First-principles data

WC predicts that SrTaO<sub>3</sub> (I4/mcm, tetragonal) (remark: doubtful: it includes the strain energy of another functional's geometry) has a formation energy of -3.12 eV per atom.
RS-DDH predicts that BeGa<sub>2</sub>Te<sub>4</sub> (I-4, tetragonal) (+1% isotropic strain within the (001) plane) has a computed band gap of 1.55 eV.
hybrid DFT (HSE06) gives BaPbHgO2Cl2 (Cm) a volume of 24.0 Å³ per atom.
DFT (r2SCAN) predicts that Mg4MnCd3S4Te4 (Cm) (+3% uniaxial strain along [010]) has a hole mass (harmonic mean over directions) of 0.549 m_e, a largest spin moment on one atom of 4.423 μB, an energy relative to the unstrained cell of 3.305 meV/atom and a uniaxial stress, positive in tension of 1.237 GPa.
HLE16 predicts that In2O3 (C2/m) has a computed band gap of 1.53 eV. When In2O3 (cubic bixbyite, Ia-3) is measured, the band gap is 2.7 eV (single crystal, photoemission).
DFT (r2SCAN) predicts that Sr<sub>2</sub>Zn<sub>4</sub>Ga<sub>3</sub>Sn (P-4m2, tetragonal) has a formation energy of -0.39 eV per atom.
rMS-RPBEl gives Mg<sub>3</sub>Au<sub>4</sub>Ga (P4/mmm, tetragonal) a volume of 17.5 Å³ per atom.
sX-LDA gives AuCuBi2O2Se2 (P-4m2) a computed band gap of 0.87 eV.
PBE+U gives GdFe4Al8 (I4/mmm) a net magnetic moment of 0.13 μB per atom.
PET-OMat-S+D3(BJ) (machine-learned potential) gives Sb<sub>4</sub>Te<sub>2</sub>S (R-3m, rhombohedral) (remark: doubtful: it relaxed to a cell whose proportions differ from the given one's by over 8%) an elastic constant C44 of 31.12 GPa and a Poisson's ratio (Hill average) of 0.308.
CHGNet 0.3.0 (machine-learned potential) gives SrMnSn (P4/nmm, tetragonal) (under 1.5 GPa) a volume of 27.0 Å³ per atom. Experiment gives SrMnSn (P4/nmm) at ambient pressure a volume of 28.01 Å³/atom (diffraction).
PET-MAD-S 1.6 (machine-learned potential) predicts that Mg2Sc6N (Fm-3m) has a bulk modulus of 67 GPa.
DFT (r2SCAN) gives Sn<sub>3</sub>As<sub>4</sub> (P-43m, cubic) (under 2 GPa) a volume of 27.0 Å³ per atom.
PET-MAD-S 1.6 (machine-learned potential) predicts that Ag<sub>3</sub>TlGa<sub>2</sub>Se<sub>6</sub> (I-4, tetragonal) has a formation energy of -0.45 eV per atom.
SevenNet-0 (machine-learned potential) predicts that TiPdAu<sub>6</sub> (C2/m, monoclinic) (remark: without LO-TO splitting) has a highest zone-center phonon frequency of 145 cm⁻¹.
DFT (LDA) predicts that a sheet of AgF (+2% biaxial strain in its plane) has a work function of 7.61 eV.